We ran DFT (PBEsol) on Hf3 S1 Se5 [P3m1] and found that its calculated HOMO-LUMO energy gap ΔE_HL is 0.199 eV.
We ran PBE+D3(BJ) on Se substituting for Cl in HfZrBr3Cl3 [P31m] (11.1% Se) and found that its lattice parameter a is 6.591 angstrom, its lattice constant c is 6.121 angstrom, its average bond length at the dopant site (2 nearest neighbors) is 2.554 angstrom and its relative change in volume per atom is 0.598 %.
We ran r2SCAN meta-GGA on a sheet of Ga4TeSeS2 (remark: doubtful) and found that its VBM depth below vacuum is 5.39 eV.
We ran WC on the (100) surface plane of N6 Ti5 Zr1 [C2/m] (slab thickness = 19.2 Å) (remark: doubtful: it includes the strain energy of another functional's geometry) and found that its surface energy per unit area is 1.75 J/m2.
We ran PBE+D3(BJ) on a sheet of In2SeS [P-3m1] (2 layers) and found that its VBM depth below vacuum is 5.98 eV.
When In substituting for Hg (next to 4 Te) in Cd2Hg2SeTe3 [R3m] (1 in 8) is calculated with r2SCAN meta-GGA, the substitution energy E_sub is -0.31 eV.
We ran r2SCAN meta-GGA on a neutral missing oxygen atom (VO) in cuprite Cu2O (24 atoms per supercell) and found that its calculated max. energy gap near E_F is 1.159 eV and its calculated HOMO-LUMO energy gap ΔE_HL is 1.159 eV. As measured, undoped Cu2O (Pn-3m) has a band gap of 2.2 eV (direct).
We ran DFT-LDA on the (11-20) surface plane of ordered In0.8Al0.2P0.6As0.4 [R3m] (slab thickness = 4.1 Å) and found that its E_vac − E_CBM is 3.91 eV.
When AlInGaSb3 [P1] is calculated with r2SCAN meta-GGA, the V/N is 31.0 A^3/atom.
When the (100) surface plane of tetragonal MoO2 (slab thickness = 11.7 Å) is calculated with DFT (PBE), the work function is 4.69 eV. When MoO2 (P21/c) is measured, the work function is 5.9 eV (photoemission spectroscopy).
We ran DFT-LDA on the (11-20) surface plane of ordered Cd0.5Zn0.5S [R3m] (slab thickness = 5.9 Å) (remark: doubtful: it includes the strain energy of another functional's geometry) and found that its surface energy per unit area is 0.66 J/m2.
We ran DFT-LDA on Ba1 P1 Pt1 [P2_13] and found that its lattice parameter a is 6.453 angstrom. In experiments on Ba1 P1 Pt1 (P213), a = 6.533 Å (cubic LaIrSi-type, 300 K, powder X-ray diffraction).